DFT results

| Compound | Space group | Functional | Remark | Result | measured |
|---|---|---|---|---|---|
| lithium tungstate | Fd-3m | DFT-PBEsol | - | volume 11 Å³/atom | Li2WO4 (C2/c): volume = 10.36 Å³/atom (diffraction) |
| Y2Sc5GaN8 | P4/mmm | DFT-PBEsol | doubtful: the gap is so narrow that the bands may be crossed or inverted | calculated smallest direct gap 0.081 eV | - |